1. FeBaON [P2₁]: DFT (PBE) atomic volume 18.3 Å3/atom
2. LiNiO2 [Pmmn]: r2SCAN+U first-stage gravimetric O₂ release capacity 8.2 %
3. FeNiGe [Cmcm]: r2SCAN meta-GGA net magnetization 0.88 μB/atom
4. Na2CdO2 [Iba2]: DD-r2SCANH with spin-orbit coupling excess of the smallest direct bandgap over the fundamental bandgap at the DD-r2SCANH level 0.00 eV
5. Hg₂TeBr₆ [P1]: a fit to the RPA's screening (on r2SCAN's bands) inverse screening length 1.17 Å⁻¹
6. LaReO4(SO4) [I-4m2], temperature: 1200: PET-MAD corrected by r2SCAN mean linear thermal expansion coefficient from 300 to 1200 K by molecular dynamics with a DFT-corrected potential 0.3 ppm/K, absolute value of the average linear CTE (300–1200 K) 0.3 ppm/K
7. RbAg4Br5 [F-43m]: HSEsol heat of formation -0.63 eV per atom
8. SnBaB₂Se₆ [R3̄]: r2SCAN+rVV10 computed bandgap energy 1.01 eV
9. ErIr2In [Fm-3m]: r2SCAN meta-GGA calculated density 15.55 g/cm3, ΔE vs. competing phases 93 meV/atom, electronic density of states at the Fermi level N(EF) 0.10 per eV per atom
10. ordered BaHf₀.₅Ti₀.₅O₃ [P4mm]: r2SCAN meta-GGA shear modulus of elasticity 101 GPa, Young modulus 249 GPa
11. Rb₂PoCl₆ [P4₂/m]: r2SCAN meta-GGA heat of formation -1.54 eV per atom
12. PuNaK₂F₆ [Fm3̄m]: HSE06 hybrid DFT computed minimum direct energy gap 3.25 eV
13. MnRb₂S₂ [Ibam]: r2SCAN+rVV10 atomic volume 28.7 Å3/atom; vs lab value: volume = 29.44 Å³/atom (diffraction)
14. MgAgAl [Cmcm]: r2SCAN meta-GGA net magnetization 0.00 μB/atom
15. TaMgS₃ [Cmcm]: DFT (PBE) calculated density 5.68 g/cm3, ΔE vs. competing phases 228 meV/atom, E_coh per atom 4.75 eV per atom, electronic density of states at the Fermi level N(EF) 0.29 per eV per atom
16. AgKO₂ [Pmmm]: r2SCAN+rVV10 atomic volume 15.2 Å3/atom
17. Cs2O [P-62m]: DFT (PBE) net magnetization 0.00 μB/atom
18. CsSrMn3As3 [P4/nmm]: r2SCAN+rVV10 net magnetization 0.00 μB/atom
19. BiNdBa₂O₆ [C2/m]: DFT (PBE) calculated density 7.02 g/cm3, ΔE vs. competing phases -62 meV/atom
20. Sr3NiFeO7 [I4mm]: r2SCAN meta-GGA atomic volume 12.1 Å3/atom
21. TiBaTe₃ [Pnma]: r2SCAN+rVV10 atomic volume 31.5 Å3/atom
22. ZrZnAc₂O₆ [R3̄]: HSE06 hybrid DFT computed bandgap energy 5.84 eV
23. ordered Ta₀.₅Nb₂.₅Si₂ [P4/m]: r2SCAN meta-GGA calculated density 7.96 g/cm3, ΔE vs. competing phases 19 meV/atom, E_coh per atom 6.58 eV per atom, electronic density of states at the Fermi level N(EF) 0.62 per eV per atom
24. CoSr₂O₄ [Cmmm]: r2SCAN+U computed bandgap energy 0.26 eV
25. Sn₆Rh₇Dy₄ [Im3̄m]: r2SCAN meta-GGA shear modulus of elasticity 72 GPa, Young modulus 183 GPa
26. MnKO₂ [Cm]: r2SCAN+U+rVV10 max. atomic moment 3.33 μB, saturation magnetization 0.00 T, energy advantage of parallel spin alignment over the best alternative arrangement -43 meV per magnetic atom
27. Rh₂Fe₃Y [P6/mmm]: DFT (PBE) calculated density 8.14 g/cm3, ΔE vs. competing phases 155 meV/atom, E_coh per atom 5.28 eV per atom, electronic density of states at the Fermi level N(EF) 1.15 per eV per atom
28. MnRh₂Si [R3̄m]: r2SCAN meta-GGA net magnetization 0.00 μB/atom
29. CsCaCrF6 [Imma]: r2SCAN+U heat of formation -3.48 eV per atom
30. SrGe₂Cl₄ [P3̄m1]: HSEsol computed bandgap energy 0.59 eV
31. CdAg₂O₄ [P2/c]: r2SCAN meta-GGA atomic volume 14.2 Å3/atom
32. Mo3MnCo2B4 [Pmm2]: r2SCAN meta-GGA heat of formation -0.40 eV per atom